Calculations on Zr2VAl3 [R-3m] (spins ferromagnetic) with DFT-r2SCAN yield an average DOS within approximately ±0.4 eV of the Fermi level of 0.737 states/eV per atom, a degree of spin polarisation around EF of -1.56 % and a maximum local spin moment of 1.128 μ_B.

With AM05, we obtain for ZnBa3S4 [R-3c] an effective mass of electrons of 0.78 m_e.

Calculations on CdK4AsP [R3m] (in the K4ZnAsP lattice) with SCAN yield a mh* (harmonic average over directions) of 1.934 m_e.

Calculations on GaAgSe2 [Fdd2] with DFT-r2SCAN yield a mean atomic volume of 24.9 A^3/atom. Experimentally, GaAgSe2 (I-42d) has a volume of 24.42 Å³/atom (diffraction).

With DFT-r2SCAN, we obtain for BiKBaTe3 [P21/m] a ρ of 5.330 g cm⁻³, a mean nearest-neighbour distance of 3.228 Å, an a-axis length of 8.359 Å, a b-axis lattice constant of 4.722 Å, a cell length c of 12.13 Å and an angle between the a and c axes of the conventional cell of 90.32 °.

Calculations on LaBr3 [P63/mmc] with SevenNet-0 (machine-learned potential) yield a formation energy of -1.97 eV per atom. When LaBr3 (P63/m) is measured, the formation enthalpy is -2.371 eV/atom.

With MS-B86bl, we obtain for Ni3Co [P63/mmc] (-2.4% biaxial strain in the (0001) plane) a calculated band-gap energy of 0.00 eV.

With HSE06+D3(BJ), we obtain for C5H10N10S2 [P-1] a calculated min. direct gap of 2.241 eV, a Voigt–Reuss–Hill shear modulus of 3.60 GPa, a Hill-averaged Young's modulus of 9.39 GPa and a νH of 0.305.

With r²SCAN+D4, we obtain for C6H8P2O4S [P21/m] (remark: doubtful) an effective mass of electrons of 3.20 m_e.

Calculations on TiTaCr2N4 [Pmm2] (at 4.5 GPa) with SCAN (remark: doubtful) yield a 589 nm reflectivity of 36.69 %, a n(589 nm) of 2.051, an optical extinction coefficient at a wavelength of 589 nm of 1.910, a n(193 nm) of 2.348 and an optical extinction coefficient at a wavelength of 193 nm of 1.602.

With rSCAN, we obtain for CdSrO2 [P4/mmm] a calculated band-gap energy of 0.55 eV.

Calculations on Ru2Ge3 [C2/c] with DFT-HSE06 yield a calculated min. direct gap of 1.027 eV. When Ru2Ge3 (tetragonal high-temperature phase, P-4c2) is measured, the band gap is 0.34 eV (high-temperature phase, gap derived from resistivity, resistivity vs temperature).

Calculations on SnCu14Mn [P4/mmm] with DFT-r2SCAN yield a ρ of 8.956 g cm⁻³, a mean nearest-neighbour distance of 2.531 Å, an a-axis length of 5.225 Å, a cell length c of 7.220 Å and an average distance from the Cu site to its 12 nearest neighbors of 2.587 Å.

Calculations on TaW2SnS8 [P3m1] (+1% uniaxial strain along [11-20]) with r²SCAN+D3(BJ) yield an average DOS within approximately ±0.4 eV of the Fermi level of 0.203 states/eV per atom, an E_strain of 1.093 meV per atom and a uniaxial stress (tension positive) of 1.883 GPa.

Calculations on Co5Pt6 [Immm] with HSEsol (remark: doubtful: it relaxed to a cell whose proportions differ from the given one's by over 8%) yield a mean atomic volume of 14.1 A^3/atom.

With DFT-HSE06, we obtain for TaMoS4 [P-6m2] a calculated band-gap energy of 0.00 eV.